Simulation summary

Cs3CdCl5 (space group I4/mcm) / r2SCAN+rVV10 / modulus of rigidity 8.5 GPa / modulus of elasticity 21.6 GPa / Poisson ratio 0.27 / crystallographic density D_x 3.69 g cm⁻³ / bulk modulus under hydrostatic loading 15.6 GPa / A_U 0.59
Ni5AuSe8 (space group F-43m) / r²SCAN / magnetic moment 0.10 μ_B/atom
BaCo2In9 (space group P6/mmm) / r²SCAN / K_0 64 GPa
monoclinic ordered RuTe1.5Se0.5 (space group Pm) / r2SCAN+rVV10 / unscreened free-carrier plasma energy ħω_p 1.57 eV / lowest unscreened intraband plasma energy over electric-field directions 1.43 eV / ħω of the lowest plasmon 20.10 eV / percentage of solar radiation absorbed by an opaque slab 51 % / daylight transmission at 10 nm thickness 24 % / width of the hyperbolic region 0.00 eV
Ce3Pd5Si (space group Imma) / r²SCAN / worst-axis resistivity scaling figure of merit ρ_0 × λ 38.4 ×10⁻¹⁶ Ω m² / transport spin polarization -36 %
trigonal BiNiPoO6 (space group P-31c) / r2SCAN+U / oxygen site moment 0.00 μ_B
orthorhombic intermetallic Ti2NiPd (space group Pmm2) / r²SCAN / Ti–Pd nearest-neighbor distance 2.63 Å / Ti–Ni nearest-neighbor distance 2.65 Å
trigonal strontium aluminum titanium oxide (Sr3Al2TiO9) (space group P-3m1) / r²SCAN / μ_0M_s 0.14 T / Fermi-level spin polarization -83 %
rhombohedral lead tantalum oxide (PbTa4O11) (space group R32) / HSE06 / calculated minimum direct band gap 4.59 eV / calculated SOC-corrected band gap 4.48 eV / calculated lowest direct energy gap with spin–orbit effects 4.52 eV [measured: PbTa4O11 (R3): band gap 3.8 eV (powder)]
Ca3Fe2Ge7 (space group Cmmm) / r²SCAN / volume per atom 19.4 Å³/atom
RbPbVBr6 (space group C2) / r2SCAN+U+rVV10 / formation enthalpy -1.22 eV/atom
La2Ag6Zn (space group P-3m1) / r²SCAN / Bader volume averaged over La sites 23.2 Å³ / Bader volume averaged over Ag sites 21.9 Å³ / Bader volume averaged over Zn sites 17.5 Å³
tetragonal lanthanum silver telluride (La5AgTe8) (space group I-4) / r2SCAN + SOC / valence-band spin splitting 0.00 meV / conduction-band spin splitting Δ_c 0.00 meV / spin-splitting strength α in the conduction band 0.06 eV Å
ScZr2Cu (space group Immm) / r²SCAN / absorption cross section per unit volume of a small sphere in water from 400 to 700 nm 16 μm²/μm³ / absorption cross section per unit volume of a small sphere in water from 700 to 1350 nm 4.6 μm²/μm³
rhombohedral intermetallic Sc4Ni2RhZn (space group R-3m) / r²SCAN / formation enthalpy -0.59 eV/atom
triclinic C36H30As2N2O4Pd (space group P-1) / r2SCAN + SOC / valence-band spin splitting 0.00 meV / spin-splitting parameter α of the valence band 0.00 eV Å / conduction-band spin splitting Δ_c 0.00 meV / spin-splitting strength α in the conduction band 0.00 eV Å